Calculated properties

Au5Sn (No. 155) by MACE-MPA-0 (machine-learned potential) => atomic volume 19.0 A^3/atom [lab value: volume = 17.88 Å³/atom (diffraction)]
SiGe (No. 51) by GFN1-xTB (tight binding) => atomic volume 23.1 A^3/atom
Au3AgZn4 (R-3m), at 20 GPa by MACE-MPA-0 (machine-learned potential) => atomic volume 14.3 A^3/atom
CaNiIn2 (No. 63) by r²SCAN => atomic volume 21.3 A^3/atom